Ca2IrPtN2 (space group Pmmm, orthorhombic) / r²SCAN (remark: doubtful) / phonon-limited resistivity at 300 K 4.6 μΩ cm
LiN3 (space group R-3m, rhombohedral) / DFT-LDA / formation energy -0.61 eV/atom; vs measured: LiN3 (C2/m): formation enthalpy 10.8 kJ/mol (298 K)
CsCl-type RhIn (space group Pm-3m) / optB88-vdW / mean Fermi velocity 3.708 10⁵ m/s
Pb4Cd2S3Se3 (space group C2/m, monoclinic), under uniaxial strain of +2.25% in the [010] direction / HSE / computed band gap 0.91 eV
MgPd2Ga (space group P4/mmm, tetragonal) / HISS (remark: doubtful: it relaxed to a cell whose proportions differ from the given one's by over 8%) / volume 14.9 Å³/atom
NbRu3 (space group I4/mmm, tetragonal) / MS-B86bl (remark: doubtful: it includes the strain energy of another functional's geometry) / formation energy -0.09 eV/atom
Co2WSi3 (space group P-4m2, tetragonal) / MVS / hole mass (harmonic mean over directions) 0.445 m_e
Mn3Co4Pb (space group I4/mmm, tetragonal) / GGA-PBEsol / volume 12.3 Å³/atom
Ti3AlN2 MAX phase, fixed Ti3GaN2 cell / HSE / computed band gap 0.00 eV
HgZnS2 (space group Pmn2_1, orthorhombic) / TPSSh / computed band gap 1.29 eV
K3RbI4 (space group Cmmm, orthorhombic) / r²SCAN / formation energy -1.83 eV/atom
wolframite-type GaTaO4 (space group P2/c, monoclinic) / HSE / computed band gap 5.14 eV; vs measured: band gap 4.61 eV (powder, diffuse reflectance)